Computed values

crystal, space group, theory, magnetic moment [μB per atom], experiment
K3Yb(PO4)2, No. 12, DFT (r2SCAN), 0.07, "K3Yb(PO4)2 (P21/m): saturation moment per atom 0.1304 μB (powder, in a saturating field, 1.8 K, saturation of M(H) at 5-7 T)"
LiFeAlF6, No. 102, r²SCAN+U, 0.44, -
antifluorite K2ReCl6, Fm-3m, r²SCAN+rVV10, 0.00, -
Sc3Ge, P42/n, DFT (r2SCAN), 0.37, -
Y6FePd2, No. 14, DFT (r2SCAN), 0.00, -
CrRhO4, No. 109, r²SCAN+U, 0.17, -
Sc12Ni6Si, No. 204, DFT (r2SCAN), 0.04, -
Fe3GeN, No. 63, DFT (r2SCAN), 0.00, -
Zr2CoNi9, No. 123, DFT (r2SCAN), 0.36, -
6H-PuAl3, -, DFT (r2SCAN), 0.00, -
Gd2CoPo2O6(SO4)2, P-1, r²SCAN+U, 0.14, -
K2AgNpCl8, No. 10, r²SCAN+rVV10, 0.17, -
TiCoCuSn, No. 216, DFT (r2SCAN), 0.00, -
GdSiO3(OH), No. 14, DFT (r2SCAN), 0.00, -
Ti5MnPt6, No. 71, DFT (r2SCAN), 0.05, -
CePd2Al, No. 62, DFT (r2SCAN), 0.00, -
Sr2CaCu3O6, No. 123, DFT (r2SCAN), 0.02, -
Ba2NiPtO6, No. 225, r²SCAN+U, 0.40, -
Hg2Mn3O8, No. 12, r²SCAN+U, 0.00, -
C10H10MnN4O10, No. 14, r²SCAN+rVV10, 0.14, -
LaMn2Pt3, P6/mmm, DFT (r2SCAN), 1.40, -
Hf2Mn3Ga, No. 166, DFT (r2SCAN), 0.00, -
Y2MnSn2, C2/m, DFT (r2SCAN), 0.00, -
Am2PoO2, I4/mmm, DFT (r2SCAN), 2.40, -
La6MgGa, No. 139, DFT (r2SCAN), 0.00, -
Na2PbMnBr8, P2/m, r²SCAN+U+rVV10, 0.27, -
TlCuAsO4, No. 15, DFT (r2SCAN), 0.00, -
LiV4O10, No. 1, r²SCAN+U, 0.00, -
La2CoIr3P4, No. 115, DFT (r2SCAN), 0.00, -
ZnIrSbO6, No. 102, DFT (r2SCAN), 0.00, -
MnCoPt6, P4/mmm, DFT (r2SCAN), 0.00, -
V6WAl, Amm2, DFT (r2SCAN), 0.08, -